Computed values

Task: estimate the r2SCAN+D3(BJ)-ATM+SOC result for Ba$_2$AuCuAs$_2$ (space group P$\bar{6}$m2, No. 187) (remark: doubtful: it includes the strain energy of another functional's geometry).
Answer: formation energy -0.99 eV/atom

Task: estimate the PBEsol result for B$_2$Al$_3$N$_5$ (space group Imm2, No. 44).
Answer: formation energy -1.20 eV/atom

Task: estimate the PET-MAD-S 1.6 (machine-learned potential) result for PtPd$_3$Te$_5$Se$_3$ (space group P1, No. 1) (remark: doubtful: it includes the strain energy of another functional's geometry).
Answer: formation energy -0.36 eV/atom

Q: What does BEEF-vdW give for Sr$_5$CaZn$_4$ (space group P4/mmm, No. 123) (remark: doubtful: it includes the strain energy of another functional's geometry)?
A: The formation energy is -0.19 eV/atom.

Q: What does PBEsol give for Cs4Li3AgTi2Te8 (space group C2)?
A: The formation energy is -0.92 eV/atom.

Task: estimate the WC result for HfZr$_2$TiSi$_8$ (space group Amm2, No. 38) (remark: doubtful: it includes the strain energy of another functional's geometry).
Answer: formation energy -0.67 eV/atom

Task: estimate the PET-OMat-S (machine-learned potential) result for Co$_3$Ni$_2$Ag (space group P$\bar{6}$m2, No. 187).
Answer: formation energy 0.14 eV/atom

Task: estimate the r2SCAN result for SrCaAu4Al2 (space group C2/m).
Answer: formation energy -0.69 eV/atom

Q: What does SevenNet-l3i5 (machine-learned potential) give for Nb8Pt (space group I4/mmm)?
A: The formation energy is -0.15 eV/atom.

Task: estimate the PBEsol result for Hf$_4$Ti$_2$SiGe$_3$ (space group Amm2, No. 38).
Answer: formation energy -0.78 eV/atom

Q: What does r2SCAN give for ZrAuCu4 (space group F-43m)?
A: The formation energy is -0.29 eV/atom.

Task: estimate the vdW-DF-cx result for RbSb (space group P2$_1$2$_1$2$_1$, No. 19) (remark: doubtful: it includes the strain energy of another functional's geometry).
Answer: formation energy -0.53 eV/atom
As measured, it has a formation enthalpy of -100 kJ/mol (298.15 K, National Bureau of Standards selected value).

Q: What does PBEsol give for Na2SnGeF4Br2 (space group Pm)?
A: The formation energy is -1.99 eV/atom.

Task: estimate the MACE-MPA-0 (machine-learned potential) result for Ti$_3$CoPd$_2$ (space group P4/mmm, No. 123).
Answer: formation energy -0.48 eV/atom

Task: estimate the PBEsol result for CaFe$_3$O$_4$ (space group Pm$\bar{3}$m, No. 221).
Answer: formation energy -1.30 eV/atom

Q: What does PBEsol give for SrAu$_2$SnSe$_3$S (space group P1, No. 1)?
A: The formation energy is -0.64 eV/atom.

Task: estimate the r2SCAN+SOC result for Ba$_8$AuIn$_2$ (space group C2/m, No. 12).
Answer: formation energy -0.39 eV/atom

Q: What does PBEsol give for Ni$_2$InSnBi$_2$ (space group P4$_2$/mcm, No. 132)?
A: The formation energy is -0.05 eV/atom.

Task: estimate the HSE06 result for Ga$_2$O$_3$ (space group Pbcn, No. 60).
Answer: formation energy -1.87 eV/atom
Measurements on Ga2O3 (C2/m) find a formation enthalpy of -1080 kJ/mol (298 K).

Task: estimate the LDA result for Sn3PtS7Te (space group R3m) (remark: doubtful: it includes the strain energy of another functional's geometry).
Answer: formation energy -0.44 eV/atom

Task: estimate the PET-OMat-S (machine-learned potential) result for LaYSc$_2$Zn$_2$In$_2$ (space group P$\bar{4}$m2, No. 115).
Answer: formation energy -0.35 eV/atom

Task: estimate the LDA result for CaMg$_2$InO (space group P4/mmm, No. 123).
Answer: formation energy -1.27 eV/atom

Task: estimate the PBEsol result for Ba$_2$Ca$_3$Ag$_2$ (space group C2/m, No. 12).
Answer: formation energy -0.17 eV/atom

Q: What does r2SCAN give for IrPtGe$_2$ (space group P2$_1$/m, No. 11)?
A: The formation energy is -0.45 eV/atom.

Q: What does PBEsol+D3(BJ) give for Au4C6Se3S3 (space group P1) (remark: doubtful: it includes the strain energy of another functional's geometry)?
A: The formation energy is 0.33 eV/atom.

Task: estimate the MS-B86bl result for Sn$_4$Se$_3$S$_2$ (space group Cm, No. 8) (remark: doubtful: it includes the strain energy of another functional's geometry).
Answer: formation energy -0.28 eV/atom

Q: What does PET-OMAD-S (machine-learned potential) give for In$_2$Ag$_4$BiSb (space group Amm2, No. 38)?
A: The formation energy is 0.03 eV/atom.

Task: estimate the PET-OMat-S (machine-learned potential) result for Cr$_2$CuC (space group Pmmn, No. 59).
Answer: formation energy 0.07 eV/atom

Task: estimate the PET-MAD-S 1.6 (machine-learned potential) result for Si$_3$GeC$_2$ (space group Cmc2$_1$, No. 36).
Answer: formation energy 0.10 eV/atom

Q: What does r2SCAN give for SrNiAl$_2$ (space group R$\bar{3}$m, No. 166)?
A: The formation energy is -0.37 eV/atom.

Q: What does PBEsol give for MgTl$_2$SiSe$_4$ (space group I$\bar{4}$2m, No. 121)?
A: The formation energy is -0.64 eV/atom.

Task: estimate the PBEsol result for Fe$_2$PdB$_2$ (space group P4/mbm, No. 127).
Answer: formation energy -0.18 eV/atom